Simulation summary

PBEsol predicts that AsCoPd (#216) has a volume of 14.5 Å³ per atom.
r2SCAN+D3(BJ) predicts that C<sub>3</sub>Nb<sub>4</sub> (#139) has a volume of 12.5 Å³ per atom.
r2SCAN gives Heusler Au<sub>2</sub>CeIn a volume of 22.6 Å³ per atom. Experimentally, Au2CeIn (Fm-3m) has a volume of 22.28 Å³/atom (diffraction).
r2SCAN gives O<sub>5</sub>Ta<sub>2</sub> (#59) (at a pressure of 5 GPa) a volume of 13.6 Å³ per atom. In the lab, O5Ta2 (Pmmm) at ambient pressure shows a volume of 12.73 Å³/atom (diffraction).
r2SCAN+D3(BJ) predicts that AlAs<sub>2</sub>In<sub>2</sub>P (#8) has a volume of 25.3 Å³ per atom.
LAK predicts that AsCs<sub>3</sub>Ga<sub>3</sub>H<sub>3</sub>Sb<sub>2</sub> (#146) has a volume of 28.6 Å³ per atom.
r2SCAN predicts that WVRu6 (P-6m2) has a volume of 13.8 Å³ per atom.
LAK predicts that GaSbTi<sub>6</sub> (#200) has a volume of 17.6 Å³ per atom.
HISS gives As<sub>4</sub>Ga<sub>2</sub>SiZn (#121) (-2% biaxial strain parallel to (100)) a volume of 21.4 Å³ per atom.
PBEsol gives GaInMgSe<sub>2</sub>Te<sub>2</sub> (#5) a volume of 29.5 Å³ per atom.
AM05 predicts that As<sub>3</sub>Ga<sub>5</sub>PSb (#160) (uniaxial strain ε = +1.5% along [11-20]) has a volume of 24.0 Å³ per atom.
r2SCAN gives Ta3HfV2C6 (P4mm) a volume of 10.7 Å³ per atom.